First-principles data

YAlO3 (Pnma, #62)
functional: HSE06
calculated largest Eg near the Fermi energy: 7.361 eV
calculated HOMO-LUMO gap: 7.361 eV

CaSnAs2O8 (C2/m, #12)
functional: HISS
calculated largest Eg near the Fermi energy: 5.400 eV
calculated HOMO-LUMO gap: 5.400 eV

LiNbO2 (P63/mmc)
functional: AM05
calculated largest Eg near the Fermi energy: 1.618 eV
calculated HOMO-LUMO gap: 1.618 eV

In6P5As (Pm, #6), sulfur substituting for phosphorus (site 2 of 5), on 1 of 10 sublattice sites
functional: HSE06
calculated largest Eg near the Fermi energy: 0.824 eV
calculated HOMO-LUMO gap: 0.000 eV

Bi2Ge3O9 (P6_3/m, #176)
functional: HISS
calculated largest Eg near the Fermi energy: 5.213 eV
calculated HOMO-LUMO gap: 5.213 eV

wurtz-stannite Cu2HgSiSe4, calcium substituting for copper, on 1 of 8 sublattice sites
functional: HSE06
calculated largest Eg near the Fermi energy: 0.891 eV
calculated HOMO-LUMO gap: 0.000 eV

delafossite LaCuO2 (R-3m, #166), lithium substituting for copper, on 1 of 8 sublattice sites
functional: HSE06
calculated largest Eg near the Fermi energy: 3.885 eV
calculated HOMO-LUMO gap: 3.885 eV

tetradymite-type Sb2SeTe2 (R-3m, #166), arsenic substituting for antimony, dopant: As, 12.5%
functional: r2SCAN+D3(BJ)
calculated largest Eg near the Fermi energy: 0.280 eV
calculated HOMO-LUMO gap: 0.280 eV
experiment: undoped Sb2SeTe2 (R-3m): band gap = 0.34 eV (296 K, optical transmission)

wurtz-stannite Ag2CdGeS4
functional: vdW-DF-cx
calculated largest Eg near the Fermi energy: 0.618 eV
calculated HOMO-LUMO gap: 0.618 eV
experiment: Ag2CdGeS4 (Pna21): band gap = 2.32 eV (UV/vis/NIR diffuse reflectance)

Sn3O4 (P21/c)
functional: GW (G₀W₀@r2SCAN)
calculated largest Eg near the Fermi energy: 2.736 eV
calculated HOMO-LUMO gap: 2.736 eV
experiment: Sn3O4 (P21/c): band gap = 2.46 eV (powder, nanostructure, UV-vis diffuse reflectance)

Ti2Sn3S8Se2 (P3m1), neutral S vacancy (site 2 of 8), 45-atom cell
functional: HSE06+D3(BJ)
calculated largest Eg near the Fermi energy: 0.563 eV
calculated HOMO-LUMO gap: 0.563 eV

Cd4Zn4SSe7 (Pm, #6), mercury substituting for cadmium (site 4 of 4), on 1 of 8 sublattice sites
functional: HSE06
calculated largest Eg near the Fermi energy: 1.700 eV
calculated HOMO-LUMO gap: 1.700 eV